DFT results

| Compound | Symmetry | Case | experimental value | Method | Remark | Result |
|---|---|---|---|---|---|---|
| ordered Hf₀.₅Ti₀.₅O₂ | C2/m | (100)-oriented surface, 18.1 Å film | - | WC | doubtful: it includes the strain energy of another functional's geometry | surface formation energy 1.01 J/m^2 |
| FeCo₂Pt | Pmmm | (110)-oriented surface, 4.2 Å film | - | GGA-PBE | - | density of states N(E) averaged over approximately EF ± 0.2 eV 1.015 states/eV per atom; degree of spin polarisation around EF -55.42 %; largest on-site spin moment 2.729 μB |
| Al₃AsSb₂ | P3m1 | selenium on the antimony site (site 3 of 4), 1 in 12 | - | HSE06 hybrid DFT | doubtful | total spin magnetic moment of the cell 0.497 μB; largest on-site spin moment 0.020 μB |
| HfZrO4 | I41/a | - | - | HSE06@PBE | - | calculated bandgap energy 6.28 eV |
| Hf4CN | Cmmm | - | - | r2SCAN meta-GGA | - | density of states N(E) averaged over approximately EF ± 0.4 eV 0.425 states/eV per atom |
| antifluorite Mg₂Sn | - | (111)-oriented surface, 3.9 Å film | - | GGA-PBE | - | surface formation energy 0.50 J/m^2 |
| PdSeS | Pca21 | (010) surface, 11.7 Å film | - | rev-vdW-DF2 | - | E_vac − EF 4.52 eV |
| BiSb₃Se₄Te₂ | - | 2D form | - | HSE06 hybrid DFT | - | electron affinity (EA) 4.55 eV |
| HfSnS4 | P-3m1 | Ti substituting for Hf, 1 in 4 | - | r²SCAN+D3(BJ) | - | unit-cell edge length a 3.617 Å; c lattice constant 11.75 Å; mean distance between the dopant and its 6 nearest neighbours 2.463 Å; change in average atomic volume -1.666 % |
| layered hexagonal AlN | - | (0001)-oriented surface, 12.6 Å film | AlN (F-43m): smallest direct gap = 5.93 eV (film, spectroscopic ellipsometry) | HSE06@PBE | - | calculated Eg^dir 4.492 eV |
| Cd₃ZnS₂Se₂ | Cm | (010)-oriented surface, 6.2 Å film | - | GGA-PBEsol | - | electron affinity (EA) 3.99 eV |
| ordered Sb₂Se₁.₅Te₁.₅ | C2/m | (010)-oriented surface, 4.1 Å film | - | GGA-PBEsol | - | E_vac − E_VBM 4.87 eV |
| ordered Ga₀.₅Al₀.₅P | P3m1 | (112̄0)-oriented surface, 5.8 Å film | - | PBE0@PBE | - | E_vac − E_VBM 6.54 eV |
| GeSi2 | P3m1 | - | - | GGA-PBEsol | - | calculated maximum bandgap in the neighbourhood of the Fermi energy 0.308 eV; calculated energy separation between the highest filled and lowest empty states 0.308 eV |
| FeAl₂B₆ | R3̄m | - | - | revTPSS | doubtful: it includes the strain energy of another functional's geometry | ΔHf -0.12 eV/atom |
| Hf₄Nb₂C₃N₃ | Pm | - | - | r²SCAN+rVV10 | - | density of states N(E) averaged over approximately EF ± 0.4 eV 0.232 states/eV per atom |
| HfTiS₂Se₂ | - | indium on the hafnium site in a sheet, 25% In | - | GGA-PBEsol | - | density of states N(E) averaged over approximately EF ± 0.4 eV 0.171 states/eV per atom |
| NbWMo₂S₈ | P6̄m2 | indium on the molybdenum site, 1 in 8 | - | PBE+D3(BJ) | - | density of states N(E) averaged over approximately EF ± 0.4 eV 0.329 states/eV per atom |
| InGaS2 | R3m | sheet, 1 layer | - | PBE0@PBE | - | calculated bandgap energy 3.51 eV |
| Co₂NiCu | C2/m | - | - | GGA-PBEsol | - | density of states N(E) averaged over approximately EF ± 0.4 eV 1.037 states/eV per atom; degree of spin polarisation around EF -68.04 %; largest on-site spin moment 1.687 μB; alloy formation enthalpy from the R3̄m parent compounds Ni₃Cu and Co₃Cu 20.68 meV per atom |
| rock-salt PbTe | Fm3̄m | - | bulk modulus = 38.9 GPa (NaCl-type, 298 K, X-ray diffraction) | GGA-PBE | - | K0 38 GPa |
| SnSe₂ | I4̄2d | arsenic on the selenium site, 1 in 20 | - | GGA-PBE | - | unit-cell edge length a 6.202 Å; c lattice constant 10.61 Å; mean distance between the dopant and its 2 nearest neighbours 2.664 Å; change in average atomic volume -1.736 % |
| ZrTi2N3 | Immm | (001) surface, 9.3 Å film | - | GGA-PBE | - | E_vac − EF 3.36 eV |
| FeNiB | Ima2 | - | - | vdW-DF-cx | - | magnetization M 0.70 μB per atom |
| BaCd₂CTe | P3m1 | iodine on the tellurium site, 1 in 6 | - | PBE+D3 | doubtful: it includes the strain energy of another functional's geometry | ΔE_sub -0.07 eV |
| Pt₆SeS₅Te₆ | P31m | - | - | PBE+D3(BJ) | - | mean atomic volume 20.4 A^3/atom |
| ScCd₃ | P6₃/mmc | lutetium on the scandium site, 1 in 6 | - | GGA-PBE | - | density of states N(E) averaged over approximately EF ± 0.4 eV 0.557 states/eV per atom |
| Zn₇CdS₂Se₂Te₄ | Pm | - | - | Stillinger-Weber (force field) | - | K0 78 GPa |
| ordered Sn₀.₂₅Si₀.₂₅Ge₀.₅ | P3m1 | under +2% of biaxial strain in the (0001) plane | - | r2SCAN meta-GGA | - | density of states N(E) averaged over approximately EF ± 0.4 eV 0.069 states/eV per atom |
| SiO₂ | Cc | - | formation enthalpy = -907.4 kJ/mol (298.15 K, assessed thermochemical data) | DFT-LDA | doubtful: it includes the strain energy of another functional's geometry | ΔHf -3.13 eV/atom |
| ZrTa₂Ga₉ | C2/m | (100)-oriented surface, 13.8 Å film | - | GGA-PBEsol | - | E_vac − EF 4.29 eV |
| Mg3ZnCl8 | P1 | - | - | r2SCAN meta-GGA | - | ΔHf -1.88 eV/atom |